Task: estimate the GAM result for tetragonal RuV<sub>2</sub> (#123).
Answer: bulk modulus B<sub>0</sub> 220 GPa

Q: What does HSEsol+SOC give for monoclinic Bi<sub>2</sub>In<sub>4</sub>Ca (#12)?
A: The N(E) within ~0.2 eV of E<sub>F</sub> is 0.439 states/eV per atom.

Q: What does PBEsol give for Ni3Si (I4/mmm)?
A: The N(E) within ~0.2 eV of E<sub>F</sub> is 0.645 states/eV per atom, the Fermi velocity averaged over the Fermi surface is 3.586 10⁵ m/s, the intraband plasma frequency ω<sub>p</sub> (isotropic average) is 5.235 eV, the basal-plane Drude plasma energy ħω_p is 4.321 eV, the c-axis Drude plasma frequency is 6.699 eV and the product of resistivity and electron mean free path, averaged over directions is 8.517 10⁻¹⁶ Ω m².

Q: What does HSE06 give for tetragonal PtWZr<sub>6</sub> (#139) (at p = 4.5 GPa)?
A: The lowest q = 0 optical phonon frequency ν<sub>opt</sub> (minus sign if imaginary) is 110.6 cm-1.

Q: What does r2SCAN give for monoclinic PbSnSr<sub>2</sub>Si (#6) (under biaxial strain of -2.4% in the (010) plane)?
A: The N(E) within ~0.2 eV of E<sub>F</sub> is 0.304 states/eV per atom, the total energy per atom referenced to zero strain is 10.70 meV/atom and the average of the two in-plane principal stresses (tension taken as positive) is -2.379 GPa.

Task: estimate the HSE06 result for InAl3P2As2 (P-4m2) (-1% uniaxial strain along [110]).
Answer: calculated direct gap E<sub>g</sub>,dir 2.013 eV

Task: estimate the LDA result for BeCu2Cl4 (I-42m) (at 16 GPa).
Answer: calculated direct gap E<sub>g</sub>,dir 2.896 eV

Q: What does revTPSS give for orthorhombic AuCuLa<sub>2</sub> (#38) (remark: doubtful: it includes the strain energy of another functional's geometry)?
A: The formation enthalpy is -0.39 eV/atom.

Q: What does PBEsol give for orthorhombic CuLaSr (#63)?
A: The N(E) within ~0.2 eV of E<sub>F</sub> is 1.202 states/eV per atom, the G<sub>Hill</sub> is 10.44 GPa, the Young's modulus (Voigt–Reuss–Hill average) is 27.10 GPa, the Poisson's ratio from the Hill-averaged bulk and shear moduli is 0.298, the longitudinal wave velocity of the polycrystalline aggregate is 2.724 km/s and the aggregate shear-wave velocity V<sub>S</sub> is 1.460 km/s.

Q: What does LDA give for tetragonal Mg<sub>5</sub>S<sub>4</sub>Te (#119) (under biaxial strain of -1% in the (001) plane)?
A: The total energy per atom referenced to zero strain is 0.670 meV/atom and the average of the two in-plane principal stresses (tension taken as positive) is -0.467 GPa.

Q: What does r2SCAN give for tetragonal Ti<sub>2</sub>Hf<sub>2</sub>C<sub>3</sub> (#139)?
A: The N(E) within ~0.2 eV of E<sub>F</sub> is 0.444 states/eV per atom.

Q: What does HSE12 give for C15 Co<sub>2</sub>Ti ((110) biaxial strain, ε<sub>∥</sub> = +3%, ε<sub>⊥</sub> = 0)?
A: The calculated band-gap energy is 0.00 eV.

Task: estimate the MACE-MPA-0 (machine-learned potential) result for orthorhombic AuLuSrS<sub>3</sub> (#63) (remark: without LO-TO splitting).
Answer: ω<sub>max</sub>(Γ) 311 cm-1

Task: estimate the HSE03 result for cubic ZrCo<sub>2</sub>Sc (#225) (remark: without LO-TO splitting).
Answer: ω<sub>max</sub>(Γ) 251 cm-1

Task: estimate the r2SCAN+SOC result for hexagonal NdHI<sub>2</sub> (#194) (+0.75% shear deformation between [11-20] and [0001]).
Answer: magnetic moment per atom 0.75 μ_B/atom

Task: estimate the optB88-vdW result for tetragonal PbSrCl<sub>4</sub> (#123).
Answer: mean atomic volume 29.0 Å³/atom

Q: What does PET-OMAD-S (machine-learned potential) give for BaAgZn2Ga (Imm2) (at 2 GPa) (remark: without LO-TO splitting)?
A: The ω<sub>max</sub>(Γ) is 187 cm-1.

Task: estimate the HSE06 result for rhombohedral HfLu<sub>2</sub>MgO<sub>6</sub> (#146).
Answer: calculated band-gap energy 6.34 eV

Q: What does PBEsol give for cubic PtZnAs (#216)?
A: The mean atomic volume is 17.4 Å³/atom.

Q: What does PBEsol give for orthorhombic LiKO (#64)?
A: The mean atomic volume is 14.5 Å³/atom.

Q: What does PBEsol give for tetragonal InY<sub>2</sub>CaS (#123) (using the CaLa<sub>2</sub>InS cell parameters) (remark: without LO-TO splitting)?
A: The ω<sub>max</sub>(Γ) is 407 cm-1.

Q: What does LDA (VWN) give for B2NP (Pmn21) (remark: doubtful: the gap is so narrow that the bands may be inverted)?
A: The direction-averaged hole mass m<sub>h</sub> (harmonic mean) is 0.379 m_0.

Q: What does HSE06 give for hexagonal BN (#187) ([0001] axis strained by +1.5%, remaining dimensions unchanged)?
A: The calculated direct gap E<sub>g</sub>,dir is 5.858 eV.
As measured, BN (hexagonal (h-BN), P63/mmc) has a smallest direct gap of 6.4 eV (film, 300 K, photocurrent spectroscopy).

Task: estimate the r2SCAN result for monoclinic Ge<sub>7</sub>C (#8).
Answer: calculated band-gap energy 0.00 eV

Q: What does PBEsol give for RuGa2 (Fddd) (+1.5% biaxial strain in the (001) plane)?
A: The mean atomic volume is 14.1 Å³/atom.

Task: estimate the HSE06 result for BaZrSb2O8 (P-3m1).
Answer: calculated band-gap energy 4.44 eV

Q: What does PBEsol give for cooperite (PtS)?
A: The formation enthalpy is -0.46 eV/atom.
Experiment gives it a formation enthalpy of -81.6 kJ/mol (cooperite).

Q: What does sX-LDA give for tetragonal Al<sub>3</sub>Ga<sub>2</sub>InP<sub>6</sub> (#115)?
A: The calculated direct gap E<sub>g</sub>,dir is 1.905 eV.

Task: estimate the PBEsol result for rhombohedral CdMg<sub>2</sub>TeO<sub>6</sub> (#146) (remark: without LO-TO splitting).
Answer: ω<sub>max</sub>(Γ) 676 cm-1

Task: estimate the HSE06+D3(BJ) result for trigonal ZrHf<sub>2</sub>S<sub>3</sub>Se<sub>3</sub> (#156) (at p = 2 GPa).
Answer: mean atomic volume 21.6 Å³/atom

Task: estimate the rVV10 result for monoclinic CaClI (#12) ([001] axis strained by +3%, remaining dimensions unchanged).
Answer: lowest q = 0 optical phonon frequency ν<sub>opt</sub> (minus sign if imaginary) 40.83 cm-1

Q: What does r2SCAN give for RbCa2O6I (R-3) (remark: doubtful)?
A: The direction-averaged hole mass m<sub>h</sub> (harmonic mean) is 4.505 m_0.